Task: estimate the PBE+U result for Cr3SbO7 (R3m, #160).
Answer: lattice constant a 8.455 Å and lattice constant c 7.128 Å

As measured, GaPO4 (P3121) at ambient pressure has a band gap of 7.1 eV.
Task: estimate the HSEsol result for alpha-GaPO4 (P3121) (at 16 GPa).
Answer: theoretical smallest direct gap 7.288 eV

Q: What does PBE give for Ni3Cu5 (P2/m, #10) ((010) biaxial strain, ε = -1.5%)?
A: The longest distance from Ni to its first shell of neighbours is 2.568 Å and the strain normal to the (010) plane is 1.544 %.

Experiment gives HfN (Fm-3m) at ambient pressure a volume of 11.53 Å³/atom (diffraction).
Q: What does LDA give for rock-salt HfN (Fm-3m, #225) (under an applied pressure of 1.5 GPa)?
A: The volume is 11.1 Å³/atom.

Q: What does PET-OMAD-S (machine-learned potential) give for MgCdZn2S4 (P3m1, #156)?
A: The shear modulus (Hill average) is 23.17 GPa, the Young's modulus (Hill average) is 62.15 GPa, the elastic constant C11 is 96.06 GPa, the elastic constant C12 is 51.14 GPa, the elastic constant C13 is 44.33 GPa and the elastic constant C33 is 116.0 GPa.

Task: estimate the PBE+D3(BJ) result for Mo2S3Se (P3m1, #156).
Answer: shear modulus (Hill average) 44.86 GPa, Young's modulus (Hill average) 108.2 GPa, elastic constant C11 220.0 GPa, elastic constant C12 51.18 GPa and elastic constant C13 11.72 GPa

Experimentally, TiCu (P4/nmm) at ambient pressure has a melting point of 982 °C.
Q: What does PBEsol give for gamma-TiCu (P4/nmm) (at 15 GPa)?
A: The density of states within about 0.2 eV of the Fermi level is 0.549 states/eV per atom, the mean Fermi velocity is 4.162 10⁵ m/s and the melting point is 1407 K.

Task: estimate the PBE result for LiNiAl2 (Fm-3m, #225) (under an applied pressure of 8 GPa).
Answer: volume 11.9 Å³/atom

Task: estimate the PBE result for Ba2ZrTiO6 (Amm2, #38) (remark: without LO-TO splitting).
Answer: top optical phonon 681 cm-1

Task: estimate the PBEsol result for AgCuCl2 (R3m, #160) (under an applied pressure of 1.5 GPa).
Answer: volume 20.9 Å³/atom

Q: What does LDA give for NiZnSn2 (P-3m1, #164) (under an applied pressure of 5 GPa) (remark: without LO-TO splitting)?
A: The top optical phonon is 269 cm-1.

Measurements on SiO2 (α-quartz (high-temperature form), P6222) at ambient pressure find a density of 2.52 g/cm³. Measurements on SiO2 (β-quartz, P6222) at ambient pressure find a = 5.01, c = 5.47 Å.
Task: estimate the PBE result for SiO2 (P6222, #180) (under an applied pressure of 5 GPa).
Answer: lattice constant a 5.036 Å, lattice constant c 5.546 Å, density 2.458 g/cm³, mean distance to the nearest neighbour 1.610 Å and shortest distance from Si to another atom 1.610 Å

Q: What does LDA give for rock-salt PbSe (-3% axial strain along [111] at fixed cross-section)?
A: The energy relative to the unstrained cell is 6.010 meV/atom and the uniaxial stress, positive in tension is -2.522 GPa.

Q: What does PBEsol give for ReMoO6 (P4/mmm) (-2% biaxial strain in the (001) plane)?
A: The volume is 13.0 Å³/atom.

Measurements on CaF2 (Fm-3m) find a volume of 13.50 Å³/atom (100 K, diffraction).
Q: What does PET-MAD-S 1.6+D3(BJ) (machine-learned potential) give for CaF2 (Pmc21)?
A: The volume is 13.9 Å³/atom.

Q: What does PBE give for Sc2LuAlO6 (R3) (on the lattice of Sc2BiAlO6)?
A: The mean distance to the nearest neighbour is 2.047 Å and the mean distance from the Lu site to its 3 nearest neighbours is 2.181 Å.

Q: What does SevenNet-0 (machine-learned potential) give for Li2BiNbO6 (R3, #146)?
A: The elastic constant C44 is 56.80 GPa, the Poisson's ratio (Hill average) is 0.238, the longitudinal speed of sound in a polycrystal is 5.060 km/s, the transverse speed of sound in a polycrystal is 2.968 km/s and the elastic Debye temperature is 432.9 K.

Task: estimate the PBE result for Sc3BN4 (Pm, #6).
Answer: hole mass (harmonic mean over directions) 1.064 m_e

Task: estimate the rVV10 result for Ge2V2Te5 (P-3m1, #164).
Answer: volume 27.2 Å³/atom

Q: What does PBE give for an atomically thin sheet of HfZrS4 (biaxially strained in plane by +3%)?
A: The energy relative to the unstrained cell is 18.01 meV/atom and the mean in-plane stress, positive in tension is 2.451 N/m.

Q: What does rigid-ion Morse (force field) give for GeSi3O8 (Immm) (+2.25% biaxial strain in the (001) plane)?
A: The volume is 8.9 Å³/atom.

Q: What does r2SCAN give for NbMoCSi (R3m, #160)?
A: The density is 6.974 g/cm³, the mean distance to the nearest neighbour is 2.273 Å, the lattice constant a is 3.130 Å, the lattice constant c is 19.27 Å and the mean distance from the Nb site to its 3 nearest neighbours is 2.174 Å.

Q: What does WC give for NbCrN2 (Pmm2, #25) (uniaxial [001] strain of +1.2%)?
A: The volume is 9.4 Å³/atom.

Q: What does PBEsol give for BaAlSiH (P3m1, #156) (+3% equibiaxial strain in (10-10), other strain components zero)?
A: The lowest optical phonon at the zone centre (negative if imaginary) is 128.8 cm⁻¹.